{"compound": "Li9BiSb2", "space_group": "Immm", "system": "+0.75% biaxial strain in the (001) plane", "method": "evGW@r²SCAN", "theoretical smallest direct gap [eV]": 1.410}
{"compound": "AuNi2InSb", "space_group": "P3m1", "method": "LDA", "formation energy [eV/atom]": -0.2}
{"compound": "antimony tritelluride (Sb2Te3)", "space_group": "I4_1md", "method": "PBEsol", "formation energy [eV/atom]": 0.1, "experiment": "Sb2Te3 (rhombohedral, R-3m): formation enthalpy = -56.5 kJ/mol (298 K)"}
{"compound": "C2H6Hg", "space_group": "P2_1/c", "method": "r²SCAN+D3(BJ)", "remark": "doubtful", "hole mass (harmonic mean over directions) [m_e]": 2.147}
{"compound": "Pb3Mg3S2Se4", "space_group": "Cm", "method": "SevenNet-l3i5 (machine-learned potential)", "remark": "without LO-TO splitting", "highest zone-center phonon [cm-1]": 306}
{"compound": "Ni3Pt4Cu", "space_group": "P4/mmm", "method": "LDA", "magnetic moment [μB/atom]": 0.4}
{"compound": "1T-tantalum(IV) telluride", "space_group": "P-3m1", "method": "r²SCAN+D3(BJ)", "lattice constant a [Å]": 3.696, "lattice constant c [Å]": 6.895, "density [g/cm³]": 8.878, "mean distance to the nearest neighbour [Å]": 2.789, "shortest distance from Ta to another atom [Å]": 2.789, "experiment": "TaTe2 (C2/m): density = 9.4 g/cm³; TaTe2 (P-3m1): a = 3.7 Å (film, 1 layer, RHEED at room temperature)"}
{"compound": "arsenous chloride (AsCl3)", "space_group": "R-3", "system": "at 6 GPa", "method": "G0W0+BSE", "binding energy of the lowest direct exciton [eV]": 0.494, "refractive index at 589 nm with excitons": 2.255}
{"compound": "ScTaMoIr", "space_group": "F-43m", "system": "on the lattice of TiTaMoIr", "method": "HSE06", "bulk modulus [GPa]": 266}
{"compound": "AgCu2Ga5", "space_group": "Cm", "method": "PBEsol", "volume [Å³/atom]": 15}
{"compound": "Cd2BeS2Se", "space_group": "Imm2", "method": "PBEsol", "lowest optical phonon at the zone centre (negative if imaginary) [cm⁻¹]": 53.93, "mean electronic relative permittivity": 6.413, "long-wavelength refractive index (mean over directions)": 2.533}
{"compound": "FePtPd3Ir3", "space_group": "Pmm2", "system": "spins parallel", "method": "TM", "density of states within about 0.4 eV of the Fermi level [states/eV per atom]": 1.114, "spin polarisation near the Fermi level [%]": 2.05, "largest spin moment on one atom [μB]": 3.040}